DFT results

Al₃BP₂As₂ (Pmm2, no. 25) | SCAN | computed band gap: 1.00 eV
Ag3AlGa2O6 (C2/m) | HISS | computed band gap: 3.20 eV
In4GaAs5 (Imm2), -3% uniaxial strain along [100], other dimensions held | r2SCAN meta-GGA | computed band gap: 0.16 eV [experimental value: In0.8Ga0.2As (alloy, zinc blende, F-43m): band gap 0.56 eV (film, 77 K, photoluminescence)]
GaAlIn₂Te₄ (P1, no. 1) | WC (remark: doubtful: the gap is so narrow that the bands may be crossed or inverted) | computed band gap: 0.13 eV
GaAuTi (F-43m, no. 216), -3.6% (001) biaxial strain | HSE06 hybrid DFT | computed band gap: 0.86 eV
MoTiSi3C5 (P3m1) | OFR2 | computed band gap: 0.00 eV
InAgNiAu (F222, no. 22) | HSE06 hybrid DFT | computed band gap: 0.00 eV
Pt₂S₂SeTe (P3m1, no. 156) | r2SCAN meta-GGA | computed band gap: 0.00 eV
SbClBr₂ (P1, no. 1) | HSE06+D3(BJ) | computed band gap: 3.78 eV
Li2GeI4 (C2/m), on the lattice of Li2SnI4 | HSE06 hybrid DFT | computed band gap: 2.88 eV
Ga5P4Sb (Imm2), +1% biaxial strain in the (100) plane | mBEEF | computed band gap: 0.87 eV
RhScTe (F-43m, no. 216) | optB88-vdW | computed band gap: 0.42 eV
SnCu₅ (R32, no. 155) | r2SCAN+SOC | computed band gap: 0.00 eV [experimental value: SnCu5 (phase not stated): band gap 0 eV (metallic, no gap)]
SnS (P3m1, no. 156), -0.75% (0001) biaxial strain | rev-vdW-DF2 (remark: doubtful: it relaxed to a cell whose proportions differ from the given one's by over 8%) | computed band gap: 0.00 eV [experimental value: unstrained SnS (herzenbergite, Pnma): band gap 1.1 eV (indirect)]
GaSe (P6₃/mmc, no. 194), in the GaS lattice | GW (G₀W₀@r2SCAN) | computed band gap: 1.94 eV [experimental value: unstrained GaSe (hexagonal, P63/mmc): band gap 2.09 eV]
GaAl2P2As (I-4m2), +4.5% biaxial strain in the (001) plane | PBEsol+D3(BJ) | computed band gap: 0.89 eV
RuS₂ (P4₂/mnm, no. 136) | WC | computed band gap: 0.00 eV [experimental value: RuS2 (Pa-3): band gap 1.4 eV]
Al₄InSbAs₄ (Imm2, no. 44), +1% (001) biaxial strain | sX-LDA | computed band gap: 1.23 eV
La₂C (P-3m1, no. 164), in the Y₂C lattice | HSE03+SOC | computed band gap: 0.00 eV
Rh3CoGa2 (P2/m) | DFT-LDA | computed band gap: 0.00 eV
NaMgBi (F-43m) | AM05 | computed band gap: 0.00 eV
Al₃InSb₂As₂ (Cm, no. 8) | r2SCANh | computed band gap: 0.80 eV
CuNa₂As (Cmcm, no. 63), under uniaxial strain of -1% in the [001] direction | mBJ | computed band gap: 1.36 eV
Zn₂RuY₃ (P4/mmm, no. 123) | HISS | computed band gap: 0.00 eV